Calculated properties

r2SCAN predicts that LuMg2RuO6 in P1 has a mean atomic volume of 11.2 Å³ per atom.
r2SCAN predicts that Li2FeO3 in R-3c has a mean atomic volume of 7.9 Å³ per atom.
PBE predicts that AgAlSi2S6 in I-42d has a mean atomic volume of 22.8 Å³ per atom.
r2SCAN predicts that Nb4CoSi in P4/mcc has a mean atomic volume of 15.9 Å³ per atom.
r2SCAN predicts that MnFe2SnS6 in P-3m1 has a mean atomic volume of 21.4 Å³ per atom.
r2SCAN gives Sr3Fe2AlO8 in Pmmm a mean atomic volume of 12.1 Å³ per atom.
PBE gives Cs2LiScCl6 in R-3m a mean atomic volume of 29.1 Å³ per atom. As measured, Cs2LiScCl6 (R-3m) has a volume of 27.66 Å³/atom (diffraction).
r2SCAN predicts that stannite Cu2ZnGeS4 has a mean atomic volume of 18.5 Å³ per atom.
r2SCAN+U predicts that LiV4O8 in I-4m2 has a mean atomic volume of 10.8 Å³ per atom.
HSE06 predicts that CaSiB2O6 in P1 has a mean atomic volume of 10.0 Å³ per atom.
PBE predicts that RbInTe2 in I4/mcm has a mean atomic volume of 38.6 Å³ per atom.
PBE gives Sc2Ti3Co9Al5 in R3m a mean atomic volume of 13.2 Å³ per atom.
r2SCAN+rVV10 predicts that Te15Br2Cl2 in P1 has a mean atomic volume of 35.0 Å³ per atom.
PBE predicts that Si in I-42d (nonmagnetic calculation) has a mean atomic volume of 18.1 Å³ per atom. Experiment gives Si (Fd-3m) a volume of 20.02 Å³/atom (300 K, diffraction).
r2SCAN predicts that HgAuSBr in P2_1/m has a mean atomic volume of 28.6 Å³ per atom.
r2SCAN predicts that Ta2Ni9Bi in I4/mmm has a mean atomic volume of 12.6 Å³ per atom.